Calculated properties

Task: estimate the r2SCAN meta-GGA result for Pr2Os3B5 in C2.
Answer: D$_{calc}$ 10.66 g/cc, ΔE vs. competing phases 248 meV per atom and Fermi-level density of states 0.38 per eV per atom

Task: estimate the the Wannier-Mott model (on r²SCAN's masses and permittivity) result for tetragonal K$_{2}$HgSnS$_{4}$ in I$\bar{4}$2m.
Answer: Wannier-Mott exciton binding energy 0.153 eV and Wannier-Mott exciton radius 9.8 Å

Q: What does r2SCAN meta-GGA give for orthorhombic BaSrNb$_{2}$O$_{7}$ in Cmc2$_{1}$?
A: The net magnetic moment μ is 0.00 μB/atom.

Q: What does r²SCAN, for the best-conducting or the mean polarisation give for rhombohedral Lu$_{2}$Cd$_{3}$Sn$_{3}$ in R$\bar{3}$m (wavelength: 633, thickness: 10)?
A: The lowest plasmon energy for the most conductive or the average polarisation is 13.41 eV.

Task: estimate the DFT (PBEsol) result for tetragonal LiSrH$_{2}$Br in P4/nmm.
Answer: D$_{calc}$ 3.22 g/cc

Task: estimate the HSE06 hybrid DFT result for tetragonal ordered Mg$_{0.5}$Cd$_{0.5}$SiAs$_{2}$ in I$\bar{4}$.
Answer: calculated bandgap 1.87 eV

Task: estimate the r2SCAN meta-GGA result for ZrWTc2 in Fm-3m.
Answer: net magnetic moment μ 0.00 μB/atom

Q: What does PBEsol with the coupling to phonons give for tetragonal HfGeSe in P4/nmm?
A: The linear specific heat coefficient is 1.19 mJ/(mol K²).

Task: estimate the r2SCAN meta-GGA result for YMgNi in Cmcm.
Answer: ⟨σ$_{abs}$⟩/V over the 700–1350 nm band for a small sphere in H₂O 4.4 μm² per μm³ and ⟨σ$_{abs}$⟩/V over the 400–700 nm band for a small sphere in H₂O 19.2 μm² per μm³

Q: What does r²SCAN+rVV10 give for orthorhombic La$_{3}$Ir$_{2}$C$_{2}$I$_{2}$ in Immm?
A: The net magnetic moment μ is 0.00 μB/atom.

Task: estimate the r2SCAN meta-GGA result for monoclinic LiCa$_{4}$(BO$_{3}$)$_{3}$ in Cc.
Answer: D$_{calc}$ 2.92 g/cc, ΔE vs. competing phases 29 meV per atom and atomization energy per atom 6.20 eV atom⁻¹

Q: What does r²SCAN+rVV10 give for orthorhombic AgTaS$_{3}$ in Cmcm?
A: The D$_{calc}$ is 6.97 g/cc, the ΔE vs. competing phases is -31 meV per atom and the atomization energy per atom is 4.96 eV atom⁻¹.
In the lab, AgTaS3 (phase not stated) shows a density of 6.82 g/cm³ (orthorhombic, layered).

Q: What does r2SCAN meta-GGA give for orthorhombic YPS in Pnma?
A: The ε$_{∞}$ is 10.76, the minimum optical phonon frequency at q = 0 is 54 cm⁻¹ and the highest Γ-point phonon frequency including LO–TO splitting is 420 cm⁻¹.

Q: What does r2SCAN meta-GGA give for monoclinic PbLaAlS$_{4}$ in P2$_{1}$?
A: The calculated bandgap is 3.01 eV.

Task: estimate the r²SCAN+rVV10, averaged at 300 K result for CaInSnH in P3m1.
Answer: average hole effective mass 0.16 m₀

Task: estimate the r2SCAN meta-GGA result for Na4Cu2OTe2 in I4/mmm.
Answer: net magnetic moment μ 0.00 μB/atom

Task: estimate the r2SCAN meta-GGA result for monoclinic RbCd(NO$_{2}$)$_{3}$ in C2.
Answer: D$_{calc}$ 3.04 g/cc and atomization energy per atom 3.67 eV atom⁻¹

Task: estimate the r2SCAN meta-GGA result for hexagonal Sr$_{2}$ZnAlGe$_{2}$ in P$\bar{6}$m2.
Answer: formation energy per atom -0.58 eV atom⁻¹

Task: estimate the r2SCAN meta-GGA result for Rb2LiScF6 in P4/mmm.
Answer: ε$_{∞}$ 2.22, minimum optical phonon frequency at q = 0 46 cm⁻¹, highest Γ-point phonon frequency including LO–TO splitting 579 cm⁻¹ and average frequency ω$_{avg}$ of the polar lattice vibrations 64 cm⁻¹

Task: estimate the DFT (PBEsol) result for orthorhombic Li$_{2}$ScRhSi$_{2}$ in Pmn2$_{1}$.
Answer: net magnetic moment μ 0.00 μB/atom

Q: What does HSE06 hybrid DFT give for monoclinic Hg$_{2}$AlPSe$_{2}$ in Cc?
A: The calculated min. direct gap is 1.13 eV and the D$_{calc}$ is 6.50 g/cc.

Task: estimate the r²SCAN+rVV10 result for tetragonal BS$_{4}$ in I4$_{1}$/amd (remark: the magnetic order is undecided).
Answer: net magnetic moment μ 0.15 μB/atom

Q: What does r2SCAN meta-GGA give for BaTe2Y in P63/mmc?
A: The D$_{calc}$ is 5.66 g/cc, the ΔE vs. competing phases is 50 meV per atom, the atomization energy per atom is 4.46 eV atom⁻¹ and the Fermi-level density of states is 0.51 per eV per atom.

Task: estimate the r2SCAN meta-GGA result for cubic Rb$_{2}$NaTlF$_{6}$ in Fm$\bar{3}$m (remark: without LO-TO splitting).
Answer: highest-frequency Γ mode without LO–TO splitting 491 cm⁻¹

Q: What does DFT (PBEsol) give for orthorhombic PdGaAl in Pnma?
A: The D$_{calc}$ is 6.62 g/cc and the Fermi-level density of states is 0.39 per eV per atom.

Q: What does r2SCAN meta-GGA give for inverse spinel magnesium orthostannate in Imma?
A: The average electron effective mass is 0.33 m₀.

Task: estimate the the Bethe-Salpeter equation (on r²SCAN's bands) result for rhombohedral sodium hydrogen sulfide in R3m (gap: HSE06).
Answer: S$_{1}$ exciton binding energy (BSE) 0.579 eV, E(first bright exciton) − E(S$_{1}$) 0.000 meV, splitting between the lowest singlet and the first non-dark singlet 0.000 meV, total oscillator strength density of the lowest-lying bright exciton 2.95 per nm³ and f$_{osc}$ (first bright exciton, optimal polarization) 4.4 per nm³

Task: estimate the rev-vdW-DF2 result for matlockite (lead chlorofluoride) in P4/nmm.
Answer: cell volume per atom 20.4 A^3/atom
In the lab, PbClF (P4/nmm) shows a volume of 20.32 Å³/atom (diffraction).

Task: estimate the phonons alone in PBEsol, at 300 K result for Li3IrPd2 in P-6m2.
Answer: electron λ$_{mfp}$(300 K) 21.0 nm

Task: estimate the r2SCAN meta-GGA result for hexagonal CaOs$_{3}$B$_{2}$ in P6/mmm.
Answer: net magnetic moment μ 0.00 μB/atom

Task: estimate the r²SCAN+rVV10 result for tetragonal LaRuGe in P4/nmm.
Answer: cell volume per atom 21.8 A^3/atom

Task: estimate the r²SCAN+rVV10 result for trigonal Pb$_{4}$HgTe$_{5}$ in P3m1.
Answer: calculated bandgap 0.81 eV